Crystal, Space group, Functional, Remark, Volume [Å³/atom], measured
CsTmZnTe₃, Cmcm, MS2, -, 36, "volume 34.86 Å³/atom (153 K, diffraction)"
LaCoGe₃, I4mm, optB88-vdW, -, 19, volume 18.67 Å³/atom (diffraction)
M-type hexaferrite BaFe₁₂O₁₉, -, revPBE+D3, D3 may have made this false, 11, volume 10.55 Å³/atom (diffraction)
antifluorite K₂S, -, r2SCANh, -, 34, volume 33.65 Å³/atom (diffraction)
H-phase Ti₂AlC, -, RPBE, -, 14, -
SnGeS3, P21/c, vdW-DF2, -, 28, volume 24.47 Å³/atom (diffraction)
ZnO, -, LDA, -, 11, "volume 11.90 Å³/atom (293 K, diffraction)"
alpha-Mg₃Sb₂, -, "PET-OMat (a learned potential that was trained on PBE), at its own relaxed structure and not DFT's", -, 27, volume 26.18 Å³/atom (diffraction)
Li₄GeS₄, Pnma, SCAN, -, 19, volume 18.59 Å³/atom (diffraction)
Ba₂Cu₃O₄Cl₂, I4/mmm, HSE06, -, 20, volume 19.10 Å³/atom (diffraction)
NdIr2, Fd-3m, "MACE-MPA-0 (a learned potential that was trained on PBE), at its own relaxed structure and not DFT's", -, 19, volume 18.33 Å³/atom (diffraction)
BaAl4Se7, Pc, PBE+D3, -, 26, "volume 25.32 Å³/atom (93 K, diffraction)"
Ir, -, LAK, -, 15, volume 14.15 Å³/atom (diffraction)
tetragonal spinel LiZnNbO₄, -, LDA, -, 11, "volume 11.07 Å³/atom (293 K, diffraction)"
cotunnite-type PbBr₂, Pnma, "MACE-MPA-0 (a learned potential that was trained on PBE), at its own relaxed structure and not DFT's", -, 40, volume 30.34 Å³/atom (diffraction)
CsSc(SeO₃)₂, Pnma, BLYP, it relaxed far from the starting structure, 19, "volume 17.12 Å³/atom (298 K, diffraction)"
HoPO₄, I4₁/amd, rVV10, -, 12, volume 11.86 Å³/atom (diffraction)
HfAu, P4/nmm, rev-vdW-DF2, -, 19, -
YNiGe3, Cmmm, HSE06, -, 18, -
LaAuSb2, P4/nmm, B3LYP, -, 28, volume 25.66 Å³/atom (diffraction)
EuPO₄, P2₁/c, revPBE+D3, -, 12, volume 11.57 Å³/atom (diffraction)
Cs₂AgInCl₆ double perovskite, -, LAK, -, 30, "volume 28.68 Å³/atom (213 K, diffraction)"
B2 HfRu, Pm3̄m, vdW-DF-cx, -, 17, volume 16.77 Å³/atom (diffraction)
KSi₂P₃, C2/c, r2SCAN+rVV10, -, 22, "volume 22.44 Å³/atom (296 K, diffraction)"